Simulation summary

Ti (P6/mmm) (-1.6% biaxial strain in the (11-20) plane) was studied in PBE, where its volume equals 17 Å³/atom. In experiments on unstrained Ti (P63/mmc), the volume is 17.64 Å³/atom (diffraction).
Within PBEsol, WMo (Cmmm, orthorhombic) (uniaxially strained by +1.5% along [001]) is found to have a lowest optical phonon at the zone centre (negative if imaginary) of 137.3 cm⁻¹.
titanium(IV) oxide (TiO2) (P4_2/nmc, tetragonal) was studied in PBEsol, where its mean electron mass equals 0.70 m_e. In the lab, TiO2 (anatase, I41/amd) shows an electron mass of 1 m_e (single crystal).
Within PBEsol, BiInGa2O6 (R3, rhombohedral) (sheared by +2.4% between the [1-100] and [0001] axes) (remark: doubtful) is found to have a hole mass (harmonic mean over directions) of 2.134 m_e.